Q: What does HSE06 give for Cr3Ta4 [P6/mmm, #191] (remark: without LO-TO splitting)?
A: The highest zone-center phonon is 308 cm-1.

Task: estimate the PET-MAD-S 1.6+D3(BJ) (machine-learned potential) result for InAl4P4N [R3m] (remark: without LO-TO splitting).
Answer: highest zone-center phonon 720 cm-1

Q: What does PET-OMAD-S (machine-learned potential) give for NbRhAg2 [P4/mmm] (remark: without LO-TO splitting)?
A: The highest zone-center phonon is 221 cm-1.

Task: estimate the HSE06 result for Sc3LaS4 [Pm-3m, #221] ((001) plane strained biaxially by -1.5%) (remark: without LO-TO splitting).
Answer: highest zone-center phonon 413 cm-1

Task: estimate the r2SCAN+D3(BJ) result for ordered NaBa0.5Sr0.5As [P-4m2, #115] (remark: without LO-TO splitting).
Answer: highest zone-center phonon 182 cm-1

Task: estimate the PBEsol result for Au4ScHfMg2Sr2 [C222, #21] (remark: without LO-TO splitting).
Answer: highest zone-center phonon 278 cm-1

Q: What does LDA give for chalcopyrite MgSiAs2 ((001) plane strained biaxially by -3%) (remark: without LO-TO splitting)?
A: The highest zone-center phonon is 400 cm-1.

Task: estimate the PBEsol result for MgGeP2 [P-4m2, #115] ([100] axis strained uniaxially by -0.5%) (remark: without LO-TO splitting).
Answer: highest zone-center phonon 388 cm-1

Task: estimate the PET-OMat-S (machine-learned potential) result for ordered In0.25Ga0.75P0.75Sb0.25 [P3m1, #156] (under biaxial strain of +1.6% in the (11-20) plane, other dimensions fixed) (remark: without LO-TO splitting).
Answer: highest zone-center phonon 333 cm-1

Q: What does PET-OMAD-S (machine-learned potential) give for VTiTaSi6 [Fmm2, #42] (remark: without LO-TO splitting)?
A: The highest zone-center phonon is 360 cm-1.

Task: estimate the HSE06 result for SnGaZn5 [P4/mmm, #123] (remark: without LO-TO splitting).
Answer: highest zone-center phonon 185 cm-1

Task: estimate the r2SCAN result for wurtzite CdTe [P63mc] (+1% uniaxial strain along [0001], other dimensions held) (remark: without LO-TO splitting).
Answer: highest zone-center phonon 138 cm-1
As measured, unstrained CdTe (F-43m) has a highest zone-centre phonon of 141 cm⁻¹ (Raman scattering).

Task: estimate the SOGGA result for PtIrW2 [P4/mmm, #123] (remark: without LO-TO splitting).
Answer: highest zone-center phonon 189 cm-1

Task: estimate the r2SCAN+D3(BJ) result for monoclinic NO2 (at 6 GPa) (remark: without LO-TO splitting).
Answer: highest zone-center phonon 1822 cm-1
In experiments on NO2 (Im-3) at ambient pressure, the highest zone-centre phonon is 1724 cm⁻¹ (Raman).

Q: What does PBEsol give for hexagonal Ga2S3 ((11-20) plane strained biaxially by +2%) (remark: without LO-TO splitting)?
A: The highest zone-center phonon is 392 cm-1.
Experiment gives unstrained Ga2S3 (Cc) a highest zone-centre phonon of 411 cm⁻¹ (powder, infrared spectroscopy).

Task: estimate the r2SCAN result for ilmenite-type SnCdO3 ([11-20] axis strained by +1.5%, remaining dimensions unchanged) (remark: without LO-TO splitting).
Answer: highest zone-center phonon 610 cm-1

Task: estimate the PBEsol result for Cr3Si [Fm-3m] (+1.6% uniaxial strain along [001], other dimensions held) (remark: without LO-TO splitting).
Answer: highest zone-center phonon 379 cm-1

Task: estimate the r2SCAN result for NiNbSi2 [P4/nmm, #129] (remark: without LO-TO splitting).
Answer: highest zone-center phonon 394 cm-1

Q: What does PBEsol give for Al7P2AsSb4 [R3m] (remark: without LO-TO splitting)?
A: The highest zone-center phonon is 430 cm-1.

Task: estimate the r2SCAN result for Ag3Al [Cmmm] (remark: without LO-TO splitting).
Answer: highest zone-center phonon 214 cm-1

Q: What does PET-OMat-S (machine-learned potential) give for CoIrTiGe [I-4m2, #119] ([001] axis strained uniaxially by -1%) (remark: without LO-TO splitting)?
A: The highest zone-center phonon is 273 cm-1.

Task: estimate the PBEsol result for InTi2Hf3 [Cmmm, #65] (at 1.5 GPa) (remark: without LO-TO splitting).
Answer: highest zone-center phonon 222 cm-1

Task: estimate the PET-OMat-S (machine-learned potential) result for D03 Mn3Si ([001] axis strained uniaxially by -2.4%) (remark: without LO-TO splitting).
Answer: highest zone-center phonon 362 cm-1

Task: estimate the r2SCAN result for ordered Mg0.5Cd0.5SnAs2 [I-4, #82] (remark: without LO-TO splitting).
Answer: highest zone-center phonon 287 cm-1